Simulation summary

- Tl2Cr2PbO8 (space group R-3m), Sn_Cr center, on 1 of 4 sublattice sites: r²SCAN a-axis lattice constant 5.998 Å, c-axis length 20.34 Å, average distance from the dopant site to its 4 nearest neighbors 1.950 Å, atomic volume change ΔΩ/Ω0 1.978 %
- HfTaNb4N6 (space group P-6m2): r²SCAN a-axis lattice constant 2.989 Å, c-axis length 16.73 Å
- Sr3Zn2Sn4, (110)-oriented slab, around 9 Å in thickness, indices relative to the ordered structure's axes: PBEsol a-axis lattice constant 6.407 Å, b-axis lattice constant 9.021 Å, average distance from each atom to its closest neighbor 2.904 Å, geometric thickness (center to center of the outermost atoms) 7.342 Å
- Ca3Pt7Zn2 (space group C2/m): r²SCAN a-axis lattice constant 9.469 Å, b-axis lattice constant 5.468 Å, c-axis length 8.980 Å
- chalcopyrite silver gallium sulfide, Pd_Ag center, doped with 12.5% palladium: HSE06 a-axis lattice constant 5.779 Å, c-axis length 10.34 Å, average distance from the dopant site to its 4 nearest neighbors 2.475 Å, atomic volume change ΔΩ/Ω0 -0.899 %
- Li2CdGeO4 (space group Pmn21), Bi substituting for Ge, 1 in 4: r²SCAN a-axis lattice constant 6.748 Å, b-axis lattice constant 5.531 Å, c-axis length 5.206 Å, average distance from the dopant site to its 4 nearest neighbors 2.102 Å, atomic volume change ΔΩ/Ω0 4.343 %
- YNiF5 (space group C2/c): HSE06 (remark: not the ground state) a-axis lattice constant 8.958 Å, b-axis lattice constant 6.561 Å, c-axis length 7.529 Å, density 4.007 g cm⁻³, average distance from each atom to its closest neighbor 2.019 Å, conventional unit-cell parameter β 114.7 °
- PtSbTe (space group P213): r²SCAN a-axis lattice constant 6.604 Å, density 10.25 g cm⁻³, average distance from each atom to its closest neighbor 2.724 Å, minimum interatomic distance 2.700 Å [expt.: a = 6.48 Å]